Ir3Fe3Cu2 (Cmmm) / GGA-PBEsol / average volume per atom 12.4 A^3/atom
InAlPSb (P2_1/m, No. 11), +1% biaxial strain in the (001) plane / HSE12s / average volume per atom 23.0 A^3/atom
CSe2 (P42/mnm), at 0.5 GPa / PET-OMAD-S+D3(BJ) (machine-learned potential) / average volume per atom 24.3 A^3/atom
21H-SiC, +3% biaxial strain in the (0001) plane / EDIP (force field) / average volume per atom 10.8 A^3/atom; vs experiment: unstrained SiC (R3m): volume = 10.33 Å³/atom (diffraction)
Rh7Ag (Fm-3m, No. 225), -2.4% biaxial strain in the (001) plane / HSE / average volume per atom 13.6 A^3/atom
Sb2O5 (Cmmm, No. 65) / GGA-PBEsol / average volume per atom 13.9 A^3/atom; vs experiment: Sb2O5 (C2/c): volume = 11.37 Å³/atom (diffraction)
Cu2ZnVS4 (I-4, No. 82) / PET-OMat-S (machine-learned potential) / average volume per atom 18.8 A^3/atom
Ti4CoAu3 (P4/mmm, No. 123) / GGA-PBEsol / average volume per atom 15.4 A^3/atom
NbMoCo (Cm), I4mm order / GGA-PBEsol / average volume per atom 14.2 A^3/atom
SrCaNi4F12 (C2/m), -1% biaxial strain in the (001) plane / CHGNet 0.3.0 (machine-learned potential) / average volume per atom 13.7 A^3/atom
CH3F (P21/c), at 2 GPa / rVV10 (remark: doubtful: the cells may differ in a second way, such as a distortion that only some of them made, so their differences needn't come from the stated change) / average volume per atom 7.6 A^3/atom
CsCl-type CoSi (Pm-3m), +1% uniaxial strain along [111] / PET-OMat-S (machine-learned potential) / average volume per atom 10.8 A^3/atom
TaTi5 (P6/mmm) / MACE-MPA-0 (machine-learned potential) / average volume per atom 17.2 A^3/atom
PtPd2NiGe4 (Pm), +3% uniaxial strain along [001] / PET-OMat-S (machine-learned potential) / average volume per atom 16.2 A^3/atom
Li2HgSiSeTe3 (P1, No. 1) / PET-OMAD-S (machine-learned potential) / average volume per atom 28.6 A^3/atom
α-AgGaO2 (R-3m, No. 166), +1.6% uniaxial strain along [0001] / GGA-PBEsol / average volume per atom 12.0 A^3/atom; vs experiment: unstrained AgGaO2 (Pna21): volume = 13.59 Å³/atom (293 K, diffraction)
Hf2C (P-3m1, No. 164) / SCAN / average volume per atom 16.1 A^3/atom
Co2PdGeSi2 (P4/mmm, No. 123) / MACE-MPA-0 (machine-learned potential) (remark: doubtful: it relaxed to a cell whose proportions differ from the given one's by over 8%) / average volume per atom 12.2 A^3/atom
Ba2CdS3 (Pnma, No. 62) / PET-MAD-S 1.6 (machine-learned potential) / average volume per atom 28.4 A^3/atom; vs experiment: volume = 27.77 Å³/atom (diffraction)
ZrTiZnGa (I-4m2, No. 119), -3.6% biaxial strain in the (001) plane / r²SCAN / average volume per atom 16.4 A^3/atom
ε-MoO3, -1.5% biaxial strain in the (001) plane / rev-vdW-DF2 / average volume per atom 12.7 A^3/atom; vs experiment: unstrained MoO3 (Pnma): volume = 12.69 Å³/atom (diffraction)
TaAu3 (Fm-3m, No. 225) / GGA-PBEsol / average volume per atom 17.1 A^3/atom
Ir4Rh5Ni (P4/mmm, No. 123), -0.5% uniaxial strain along [001] / MACE-MPA-0 (machine-learned potential) / average volume per atom 13.9 A^3/atom
Na2InFeO4 (P2/m, No. 10) / GGA-PBEsol / average volume per atom 11.5 A^3/atom
Tl4SeS (R-3m, No. 166) / MACE-MPA-0 (machine-learned potential) / average volume per atom 34.7 A^3/atom
Zr2PdAuGa2 (P-3m1, No. 164), P-3m1 order with 25% unlike pairs / PET-OMAD-S (machine-learned potential) / average volume per atom 17.3 A^3/atom
D022 VPt3 (I4/mmm), -2.4% biaxial strain in the (001) plane / SevenNet-0 (machine-learned potential) / average volume per atom 14.8 A^3/atom; vs experiment: unstrained VPt3 (I4/mmm): volume = 14.58 Å³/atom (diffraction)
ZrRh2Cu (I4/mmm, No. 139) / SevenNet-0 (machine-learned potential) / average volume per atom 15.4 A^3/atom
Ta2Pt2S6TeSe (Cm, No. 8) / PET-OMAD-S (machine-learned potential) / average volume per atom 19.9 A^3/atom
Ba2WTiO6 (Fm-3m, No. 225) / GGA-PBEsol / average volume per atom 12.8 A^3/atom
Ca2CdSb2 (Cmc2_1, No. 36) / WC / average volume per atom 28.3 A^3/atom; vs experiment: Ca2CdSb2 (Pnma): volume = 29.25 Å³/atom (120 K, diffraction)
Heusler-type Mn3Si / r²SCAN (remark: doubtful: the run may have ended in a false, metastable or unconverged electronic or spin state) / average volume per atom 10.8 A^3/atom; vs experiment: volume = 11.71 Å³/atom (diffraction)